Measurements on O4SrTm2 (Pnma) find a volume of 14.26 Å³/atom (diffraction). With r2SCAN, at 300 K with vibrations, we obtain for orthorhombic O$_4$SrTm$_2$ in Pnma, No. 62 a vibrationally corrected r²SCAN volume at 300 K of 14.14 Å³ per atom.
In the lab, Gd2O4Sr (Pnma) shows a volume of 15.12 Å³/atom (diffraction). With r2SCAN, at 300 K with vibrations, we obtain for orthorhombic Gd$_2$O$_4$Sr in Pnma, No. 62 a vibrationally corrected r²SCAN volume at 300 K of 15.33 Å³ per atom.
Calculations on tetragonal Mo$_3$Si$_4$ in I4/mmm, No. 139 with r2SCAN, at 300 K with vibrations yield a vibrationally corrected r²SCAN volume at 300 K of 13.79 Å³ per atom.
Calculations on LuMoO4 in C2/c with r2SCAN, at 300 K with vibrations yield a vibrationally corrected r²SCAN volume at 300 K of 11.84 Å³ per atom.
Experimentally, Rh3Ta (Pm-3m) has a volume of 14.38 Å³/atom (diffraction). Calculations on L12 Rh$_3$Ta with r2SCAN, at 300 K with vibrations yield a vibrationally corrected r²SCAN volume at 300 K of 14.53 Å³ per atom.
In experiments on YAlO3 (P63/mmc), the volume is 12.34 Å³/atom (diffraction). Calculations on orthorhombic yttrium monoaluminate in Pnma, No. 62 with r2SCAN, at 300 K with vibrations yield a vibrationally corrected r²SCAN volume at 300 K of 10.29 Å³ per atom.
With r2SCAN+rVV10, at 300 K with vibrations, we obtain for hexagonal Ba$_5$Bi$_3$ in P6$_3$/mcm, No. 193 a vibrationally corrected r²SCAN volume at 300 K of 44.88 Å³ per atom.
Calculations on orthorhombic Cu$_4$Si$_4$Zr$_3$ in Immm, No. 71 with r2SCAN, at 300 K with vibrations yield a vibrationally corrected r²SCAN volume at 300 K of 15.02 Å³ per atom.
Calculations on monoclinic CoLa$_4$Ni in P2$_1$/m, No. 11 with r2SCAN, at 300 K with vibrations yield a vibrationally corrected r²SCAN volume at 300 K of 29.36 Å³ per atom.
Calculations on cubic AlFe$_2$Mo in Fm-3m, No. 225 with r2SCAN, at 300 K with vibrations yield a vibrationally corrected r²SCAN volume at 300 K of 13.12 Å³ per atom.
Calculations on La2Al2Sn3 in C2/m with r2SCAN, at 300 K with vibrations yield a vibrationally corrected r²SCAN volume at 300 K of 28.39 Å³ per atom.
With r2SCAN, at 300 K with vibrations, we obtain for FePt5 in Cmmm a vibrationally corrected r²SCAN volume at 300 K of 15.03 Å³ per atom.
Calculations on orthorhombic NSc$_2$Zn in Cmcm, No. 63 with r2SCAN, at 300 K with vibrations yield a vibrationally corrected r²SCAN volume at 300 K of 15.24 Å³ per atom.
Calculations on monoclinic Ga$_2$La$_2$Pb$_3$ in C2/m, No. 12 with r2SCAN, at 300 K with vibrations yield a vibrationally corrected r²SCAN volume at 300 K of 29.35 Å³ per atom.
Calculations on orthorhombic GeScSi in Cmcm, No. 63 with r2SCAN, at 300 K with vibrations yield a vibrationally corrected r²SCAN volume at 300 K of 17.94 Å³ per atom.
With r2SCAN, at 300 K with vibrations, we obtain for tetragonal InSb$_2$Ti$_5$ in I4/mcm, No. 140 a vibrationally corrected r²SCAN volume at 300 K of 18.82 Å³ per atom.